Computed values

Within PBE, rock-salt niobium carbide is found to have an atomic volume of 11.3 Å^3/atom. In the lab, it shows a volume of 11.16 Å³/atom (diffraction).
AlBiO4 (space group P-421m) was studied in PBEsol, where its atomic volume equals 11.4 Å^3/atom.
Within PET-OMAD-S+D3(BJ) (machine-learned potential), ordered In0.75Al0.25P (space group P-4m2) is found to have a compression modulus of 74 GPa.
ZnGeN2 (zinc germanium nitride) (space group R3m) (biaxial ε∥ = +0.8%, (0001) plane) was studied in PW91, where its atomic volume equals 12.2 Å^3/atom. Measurements on unstrained ZnGeN2 (Pna21) find a volume of 11.40 Å³/atom (diffraction).
Zr2VN3 (space group C2/m) was studied in MACE-MPA-0 (machine-learned potential), where its Hill-averaged shear modulus GH equals 110.2 GPa, its Hill-averaged Young's modulus equals 286.4 GPa, its νH equals 0.299, its polycrystalline P-wave velocity equals 7.575 km/s, its isotropic aggregate VS equals 4.056 km/s and its θD^el equals 599.6 K.
Within GFN1-xTB (tight binding), NbSi4C5 (space group P3m1) is found to have a DOS within ~0.2 eV of EF of 0.478 states/eV per atom.
Within PBEsol, Cr3Fe3Ni2C2 (space group P-4m2) (remark: doubtful) is found to have a calculated Eg of 0.00 eV.
Within PBE+D3(BJ), MoReTe4 (space group P-6m2) (at 4.5 GPa) is found to have a DOS within ~0.2 eV of EF of 0.555 states/eV per atom and a largest on-site spin moment of 0.000 Bohr magnetons.
wurtzite zinc selenide was studied in Stillinger-Weber (force field), where its Hill-averaged shear modulus GH equals 27.07 GPa, its Hill-averaged Young's modulus equals 70.99 GPa, its elastic stiffness c11 equals 100.5 GPa, its elastic stiffness c12 equals 45.33 GPa, its elastic stiffness c13 equals 42.42 GPa and its elastic stiffness c33 equals 103.2 GPa. As measured, ZnSe (F-43m) has a shear modulus of 29.1 GPa and a Young's modulus of 70.3 GPa (polycrystal, CVD).
ordered PbCdSeTe0.5S0.5 (space group P4/mmm) was studied in PET-MAD-S 1.6 (machine-learned potential), where its ΔHf equals -0.54 eV atom⁻¹.
Within HSE06, Al2NP (space group R3m) is found to have a calculated Eg (direct) of 0.310 eV.
Within SevenNet-0 (machine-learned potential), CuCd2ZnO4 (space group Pm) is found to have a Hill-averaged shear modulus GH of 19.32 GPa and a Hill-averaged Young's modulus of 54.44 GPa.
Within vdW-DF-cx, ordered Ta0.5Nb0.5N (space group P-6m2) is found to have an atomic volume of 10.7 Å^3/atom.
In3P2As (space group I-4m2) was studied in GFN1-xTB (tight binding), where its atomic volume equals 27.0 Å^3/atom.
KBiO2 (space group R-3m) was studied in HSE06@PBE, where its calculated Eg equals 1.86 eV.
A sheet of Sn2SeS3 (+0.75% biaxial strain in its plane) was studied in r2SCAN, where its ionisation energy equals 6.90 eV.
BaSrZrGeO6 (space group F-43m) (fixed BaSrZrSnO6 cell) was studied in r2SCAN (remark: doubtful), where its hole eff. mass (directional harmonic avg.) equals 1.282 m0.
Within LDA, WC-type niobium nitride (biaxial ε∥ = -1.2%, (10-10) plane) is found to have an atomic volume of 10.3 Å^3/atom. In the lab, unstrained NbN (P-6m2) shows a volume of 10.44 Å³/atom (diffraction).
ordered Zr0.5Ti0.5O2 (space group I-4m2) was studied in PBEsol+D3(BJ)-ATM, where its hole eff. mass (directional harmonic avg.) equals 2.554 m0.
Ti2GeO6 (space group C2) was studied in vdW-DF2, where its atomic volume equals 17.2 Å^3/atom.
Within LDA, Y3ScHg4 (space group Im-3m) is found to have a DOS within ~0.2 eV of EF of 1.136 states/eV per atom.
A sheet of BiSbI6 (-2% uniaxial strain along a shortest lattice vector) was studied in LDA, where its E(ε) − E(0) equals 1.140 meV/atom and its uniaxial stress (tension positive) equals -0.324 N/m.
ordered InSe0.75S0.25 (space group P3m1) was studied in PBEsol+D3, where its calculated Eg (direct) equals 0.424 eV.
Within PBE, Co4HfZrSi4 (space group C2/m) (-0.75% uniaxial strain along [001]) is found to have a calculated Eg of 0.00 eV.